First-principles data

At the hybrid DFT (HSE06) level, arsenopyrite-type rhodium diphosphide in #14 shows a calculated bandgap energy of 0.87 eV. In experiments on it, the optical gap is 1.0 eV (300 K, direct, approximate).
According to DFT (r2SCAN), Re3WC4 in #187 has an atomic volume of 10.1 Å³ per atom.
At the DFT (r2SCAN) level, HfMoFe4Ga2 in P4/mmm shows a compression modulus of 148 GPa.
At the r²SCAN+U level, chromium vanadate (CrVO4) in #31 shows a theoretical density of 4.65 g/cm^3.
According to DFT (r2SCAN), Fe2BaTeO6 in #36 has an atomic volume of 13.6 Å³ per atom.
At the DFT (r2SCAN) level, C15b Ni4MgY (remark: the magnetic order is undecided) shows a largest local moment of 0.16 Bohr magnetons, a saturation magnetization of 0.07 T, an absolute value of the spin polarization at EF of 26 % and an energy of the lowest non-ferromagnetic order relative to the ferromagnetic state of 1 meV per magnetic atom.
At the DFT (r2SCAN) level, Ge2WO5 in #2 shows a theoretical density of 7.04 g/cm^3, a decomposition energy ΔEd (compound minus competing phases) of 83 meV per atom and an E_coh of 5.51 eV per atom.
According to DFT (r2SCAN), O-form phosphorus pentoxide has an atomic volume of 12.6 Å³ per atom. Measurements on it find a volume of 12.45 Å³/atom (diffraction).
According to r²SCAN+rVV10, CrFeTe5 in #14 has a largest local moment of 3.08 Bohr magnetons, a saturation magnetization of 0.00 T and an energy of the lowest non-ferromagnetic order relative to the ferromagnetic state of -28 meV per magnetic atom.
At the DFT (r2SCAN) level, ordered Li2Mg0.5Zn0.5O2 in #121 shows a calculated smallest direct band-gap energy Eg,dir of 4.02 eV.
At the DFT (r2SCAN) level, Sr2Gd2O5 in Pbam shows an atomic volume of 16.0 Å³ per atom.
At the DFT (r2SCAN) level, Ba2GaO3 in P63mc shows a largest local moment of 0.23 Bohr magnetons, a saturation magnetization of 0.00 T and an energy of the lowest non-ferromagnetic order relative to the ferromagnetic state of -32 meV per magnetic atom.